Calculated properties

Formula  Symmetry  Method  Result  experiment
orthorhombic BaCO3  Pnma, orthorhombic  AM05  volume 15 A^3/atom  volume 15.19 Å³/atom (diffraction)
CsOs2O6  Fd-3m  LAK  volume 15 A^3/atom  -
β-MgMoO4  -  vdW-DF2  E_f -2.7 eV per atom  formation enthalpy -329.9 kcal/mol, or -2.384 eV/atom (298 K)
TlInP2Se6  P-1, triclinic  HSEsol  lattice parameter along the a axis 6.432 Å; b lattice parameter 7.672 Å; lattice constant c 12.088 Å; lattice angle α 101.54 degrees; β 93.42 degrees; unit cell angle ∠(a, b) 111.93 degrees  -